Simulation summary

Compound & Symmetry & Case & measured & Theory & Remark & Result \\
\hline
Ga$_4$Ir$_2$Sc & R$\bar{3}$m & - & - & r²SCAN & - & volume 16 Å3/atom \\
Zr2FeRh & Fm-3m & - & - & mBEEF & - & average DOS within approximately ±0.2 eV of the Fermi level 0.478 states/eV per atom; mean Fermi velocity ⟨v$_F$⟩ 4.777 10⁵ m/s; spin polarisation in the vicinity of the Fermi level 48.10 %; maximum spin magnetic moment on a single atom 1.915 Bohr magnetons \\
C$_6$H$_{10}$N$_{22}$O$_4$ & P$\bar{1}$ & - & a = 6.389, b = 8.242, c = 8.439 Å (single crystal, 173 K, single-crystal X-ray diffraction, on the paper's own axes) & r2SCAN+D3(BJ) & doubtful & length of lattice vector b 8.132 Å \\
C1b MnNiSb & - & (001) in-plane biaxial strain of +1.5% & unstrained MnNiSb (C1_b half-Heusler, F-43m): band gap 0 eV (metallic, no gap) & r²SCAN & - & calculated E$_{gap}$ 0.0 eV \\